Ni2Fe3F10 (C2/m) by r2SCAN+U → volume per atom 11.7 Å³/atom
anti-K2NiF4-type Ba₄Sb₂O by r2SCAN → volume per atom 36.5 Å³/atom [measured: volume 33.55 Å³/atom (diffraction)]
K3In2Br5 (I4/mmm) by r2SCAN+rVV10 → volume per atom 35.0 Å³/atom
Li₃TaS₄ (I4̄2m) by r2SCAN+rVV10 → volume per atom 21.3 Å³/atom
Fe4Pt9Au3 (Pm-3m) by r2SCAN → volume per atom 15.1 Å³/atom
Cu₃BrCl₂ (Imm2), non-spin-polarized by r2SCAN+rVV10 → volume per atom 19.9 Å³/atom
PtSi2As2 (Cc) by r2SCAN+rVV10 → volume per atom 18.7 Å³/atom
Hf2BSe (P63/mmc) by PBE → volume per atom 17.0 Å³/atom
SrP2N4 (Ima2) by r2SCAN → volume per atom 12.4 Å³/atom
Ba₃Pd₂O₇ (I4/mmm) by r2SCAN → volume per atom 14.6 Å³/atom
Zr2Ir2BiSb (P3m1) by r2SCAN+D4 → volume per atom 21.5 Å³/atom
NbI (P63/m) by r2SCAN+rVV10 → volume per atom 31.4 Å³/atom
orthorhombic barium vanadium sulfide (Cmc2₁) by PBE → volume per atom 22.3 Å³/atom [measured: volume 21.73 Å³/atom (diffraction)]
SrCr₂O₄ (Fd3̄m) by PBE → volume per atom 12.7 Å³/atom [measured: SrCr2O4 (Pmmn): volume 12.51 Å³/atom (diffraction)]
rhombohedral cadmium titanium oxide by r2SCANh → volume per atom 11.7 Å³/atom [measured: volume 11.85 Å³/atom (diffraction)]
DyRhTe (F4̄3m) by r2SCAN → volume per atom 22.8 Å³/atom
KPtGa2 (R-3m) by r2SCAN → volume per atom 24.4 Å³/atom
AgVCl₆ (Fddd) by r2SCAN+rVV10 → volume per atom 23.7 Å³/atom
B2 ScAu by PBE → volume per atom 19.8 Å³/atom [measured: volume 19.14 Å³/atom (diffraction)]
HfRh₂Be (Fm3̄m) by r2SCAN → volume per atom 14.2 Å³/atom
Zn₃Fe₉O₁₆ (P4̄m2) by r2SCAN+U → volume per atom 10.8 Å³/atom
CsAu3Tl2Sb2 (R-3m), no spin by r2SCAN+rVV10 → volume per atom 29.5 Å³/atom
scheelite-type barium tungstate by PBE0 → volume per atom 16.9 Å³/atom
AgZrIO6 (P312) by HSE06+D3 → volume per atom 14.2 Å³/atom
silicon carbide (R3̄m) by PBE → volume per atom 10.8 Å³/atom [measured: SiC (R3m): volume 10.35 Å³/atom (diffraction)]
LaAuCd (P6̄2m) by r2SCAN → volume per atom 25.2 Å³/atom [measured: volume 24.74 Å³/atom (diffraction)]
MnGa2O4 (Fd-3m) by r2SCAN+U → volume per atom 10.8 Å³/atom
Li₃MnF₅ (Cmc2₁) by PBE → volume per atom 11.5 Å³/atom
Cr₃Sb₂AsO₁₂ (Cmmm) by r2SCAN+U → volume per atom 10.4 Å³/atom
ReGa₄ (P4/mmm) by r2SCAN → volume per atom 18.4 Å³/atom
MnCoSn (P6₃/mmc) by r2SCAN → volume per atom 15.0 Å³/atom
CsCuSe (Cmcm) by r2SCAN → volume per atom 36.8 Å³/atom